DFT results

GGA-PBE predicts that SnSiO4 (space group P21) has a V/N of 18.5 Å³/atom.
GGA-PBE gives Na₂BiNbO₆ (space group #146) a V/N of 13.1 Å³/atom.
PET-OMat-S+D3(BJ) (machine-learned potential) gives Ba₂LaRuO₆ (space group #148) (pressure: 10 GPa) a V/N of 14.7 Å³/atom. Experimentally, Ba2LaRuO6 (P-1) at ambient pressure has a volume of 15.59 Å³/atom (diffraction).
GGA-PBE predicts that InBNP (space group #156) (pressure: 12 GPa) has a V/N of 13.0 Å³/atom.
GGA-PBEsol gives Ge₃Sn₂C₃ (space group #156) a V/N of 15.9 Å³/atom.
PET-OMat-S (machine-learned potential) predicts that WRuIr2O8 (space group Cmmm) (-1% biaxial strain in the (010) plane) has a V/N of 11.0 Å³/atom.
revPBE predicts that Ag₄NBr (space group #215) has a V/N of 26.8 Å³/atom.
MACE-MPA-0 (machine-learned potential) gives Ge₃Sn₃N₈ (space group #174) a V/N of 14.7 Å³/atom.
MACE-MPA-0 (machine-learned potential) gives Lu2ScAlO6 (space group R-3) (R-3 order with 73% unlike pairs) a V/N of 11.6 Å³/atom.
MACE-MPA-0 (machine-learned potential) predicts that Nb4VC5 (space group R-3m) has a V/N of 11.0 Å³/atom.
GGA-PBEsol gives Pb₂SnTiO₆ (space group #123) a V/N of 12.8 Å³/atom.
GGA-PBEsol predicts that Mo₆InSe₈ Chevrel phase (+2% isotropic strain within the (0001) plane) has a V/N of 21.0 Å³/atom.
LDA predicts that BaZn₂As₂ (space group #62) (uniaxially strained by -3% along [100]) has a V/N of 21.4 Å³/atom. Measurements on unstrained BaZn2As2 (Pnma) find a volume of 23.19 Å³/atom (diffraction).
GGA-PBEsol predicts that SnSi₃ (space group #160) (uniaxially strained by -3% along [0001]) has a V/N of 22.9 Å³/atom.
MACE-MPA-0 (machine-learned potential) predicts that HgMg₃S₂Se₂ (space group #156) (-3% isotropic strain within the (112̄0) plane) has a V/N of 25.5 Å³/atom.
PET-MAD-S 1.6 (machine-learned potential) predicts that Co₃NiSi₈ (space group #221) (uniaxially strained by +1.6% along [001]) has a V/N of 12.6 Å³/atom.
PET-OMAD-S (machine-learned potential) gives CdZnTe₂ (space group #166) a V/N of 24.7 Å³/atom.
r2SCAN+D3(BJ) gives Nb₂CN (space group #6) (-3% isotropic strain within the (100) plane) a V/N of 10.5 Å³/atom.
GGA-PBEsol gives AgInFe₂Te₄ (space group #121) a V/N of 28.8 Å³/atom.
PET-OMat-S+D3(BJ) (machine-learned potential) predicts that Zn₂SeTe (space group #160) has a V/N of 25.4 Å³/atom.
GGA-PBE gives Sr₂TiNbO₆ (space group #123) (+1.6% isotropic strain within the (100) plane) a V/N of 13.1 Å³/atom.
LDA gives Pb₃AsPO₈ (space group #160) a V/N of 13.4 Å³/atom.
PBE+D3(BJ) gives GeSSe (space group C2/m) a V/N of 20.9 Å³/atom.
GGA-PBE predicts that HfC (space group R3m) has a V/N of 15.9 Å³/atom.
GGA-PBE gives chalcopyrite LiInSe2 (space group I-42d) a V/N of 27.0 Å³/atom.
MACE-MPA-0 (machine-learned potential) gives CsCl-type AgCd a V/N of 19.4 Å³/atom. Measurements on it find a volume of 18.46 Å³/atom (diffraction).
GGA-PBE predicts that Ca₃La₃Sn₂ (space group #47) has a V/N of 33.4 Å³/atom.
GGA-PBEsol gives CuZrWO₆ (space group #102) a V/N of 11.5 Å³/atom.
rev-vdW-DF2 gives Fe₂Pt₃ (space group #166) (NSP calculation) a V/N of 13.5 Å³/atom.
GGA-PBEsol predicts that FePtMn₆ (space group #63) (remark: doubtful) has a V/N of 11.4 Å³/atom.
GGA-PBEsol predicts that InGaO₃ (space group #155) has a V/N of 11.2 Å³/atom. In experiments on InGaO3 (P63/mmc), the volume is 11.42 Å³/atom (diffraction).
Stillinger-Weber (force field) predicts that Cd₆SeSTe₄ (space group #143) (uniaxially strained by +1.2% along [11̄00]) has a V/N of 31.4 Å³/atom.